First-principles data

α-NaS(10-10), 17.5 Å film by PBE+D3(BJ) (remark: doubtful: the gap is so narrow that the bands may be crossed or inverted) => calculated minimum direct energy gap 1.030 eV
monoclinic HfO2(010), 7.7 Å film by DFT (PBE) (remark: doubtful: the cell's symmetry or starting geometry may have kept it from a lower structure) => calculated minimum direct energy gap 1.845 eV; vs measured: bulk HfO2 (monoclinic, P21/c): smallest direct gap = 5.61 eV (powder, 300 K, diffuse reflectance)
GeSiN2O in Cc, (010) surface, 8.6 Å film by HSE06@PBE => calculated minimum direct energy gap 3.644 eV
Zn3S2Se in Imm2 by HSE06@PBE => calculated minimum direct energy gap 2.837 eV
LaSi2TaO8(100) in I-4m2, 6.9 Å film by HSE06 hybrid DFT => calculated minimum direct energy gap 4.824 eV
MgCdZn2S4 in P3m1, (11-20) surface, 5.9 Å film by PBE+D3(BJ) => calculated minimum direct energy gap 2.598 eV
anatase-type ZrO2 in I41/amd by GLLB-SC => calculated minimum direct energy gap 7.295 eV; vs measured: ZrO2 (monoclinic, P21/c): smallest direct gap = 5.3 eV (electron energy loss spectroscopy)
ScBN2(110) in C2/m, 7.8 Å film by BLYP => calculated minimum direct energy gap 1.882 eV
Cu2SnS3 in Cc, (010) surface, 11.3 Å film by DFT (PBE) (remark: doubtful: the gap is so narrow that the bands may be crossed or inverted) => calculated minimum direct energy gap 0.111 eV
hexagonal CdTe(10-10), 12.1 Å film by DFT (PBE) => calculated minimum direct energy gap 1.192 eV; vs measured: CdTe (P63mc): band gap = 1.47 eV (film, UV-Vis absorption)
lithium indium oxide (LiInO2) in R-3m, (11-20) slab, 7.9 Å film by DFT-LDA => calculated minimum direct energy gap 1.544 eV
pyrite FeS2 by GLLB-SC => calculated minimum direct energy gap 1.545 eV
silver indium sulfide (AgInS2) in Pna21, (010) slab, 16.3 Å film by HSE06@PBE => calculated minimum direct energy gap 1.926 eV; vs measured: bulk AgInS2 (Pna21): band gap = 1.98 eV (300 K, polarized electroreflectance)
LiNbS3 in R3c, (11-20) surface, 6.3 Å film by DFT (PBE) => calculated minimum direct energy gap 1.217 eV
ordered AlP0.8As0.2 in Imm2 by DFT (PBEsol) => calculated minimum direct energy gap 1.292 eV
ilmenite-type MgGeO3 by DFT (PBEsol) => calculated minimum direct energy gap 4.069 eV; vs measured: MgGeO3 (Pbca): optical gap = 5.68 eV (polycrystal, 295 K, diffuse reflectance)
beta-GaS, sheet, 2 layers by PBE+D3(BJ) => calculated minimum direct energy gap 2.179 eV; vs measured: bulk GaS (hexagonal layered, P63/mmc): smallest direct gap = 3.1 eV
NaHS, (100) film, about 11 Å thick (on the ordered crystal's own axes) by DFT-LDA => calculated minimum direct energy gap 2.765 eV
LaCuOS in P4/nmm by HSE06 hybrid DFT => calculated minimum direct energy gap 2.910 eV; vs measured: band gap = 3.1 eV (ZrCuSiAs type, direct)
YLuO3 in P3m1 by HSE06@PBE => calculated minimum direct energy gap 6.274 eV
ordered Sn0.5Ge0.5Te(010) in Cm, 6.4 Å film by HSE06@PBE => calculated minimum direct energy gap 1.133 eV
Ga2CS in R3m by DFT (PBE) => calculated minimum direct energy gap 1.013 eV
CrCS(100) in Pmn21, 4.3 Å film by DFT (PBE) (remark: doubtful) => calculated minimum direct energy gap 0.366 eV
ordered Si0.5Ge0.5(010) in Cm, 3.9 Å film, hydrogen-capped by PBE0@PBE => calculated minimum direct energy gap 3.490 eV
GeSi2N4 in P21/m, (010) surface, 4.4 Å film by HSE06@PBE => calculated minimum direct energy gap 2.023 eV
magnesium cadmium zinc oxide (MgCdZnO3) in Imm2 by DFT (PBEsol) => calculated minimum direct energy gap 0.715 eV
alpha-PbO2-type GeO2(001), 9.6 Å film by HSE06@PBE => calculated minimum direct energy gap 4.174 eV; vs measured: bulk GeO2 (rutile, P42/mnm): band gap = 4.6 eV (single crystal, spectroscopic ellipsometry)
WMoO4Br4 in Pm by rev-vdW-DF2 => calculated minimum direct energy gap 1.001 eV
InGaN2 in P3m1, (11-20) surface, 10.1 Å film by HSE06@PBE => calculated minimum direct energy gap 1.654 eV; vs measured: In0.5Ga0.5N (alloy, wurtzite, P63mc): band gap = 1.75 eV (film, 295 K, optical absorption)
sinoite (Si2N2O), (010) slab, 8.3 Å film by PBE0@PBE => calculated minimum direct energy gap 5.236 eV
In6As5Sb(010) in Cm, 6.5 Å film by DFT (PBEsol) => calculated minimum direct energy gap 0.535 eV
ordered Ga0.5Al1.5O3(11-20) in R-3, 9.8 Å film by DFT (PBEsol) => calculated minimum direct energy gap 3.456 eV; vs measured: Ga0.5Al1.5O3 (alloy, R-3c): band gap = 7.88 eV (film, XPS energy-loss onset)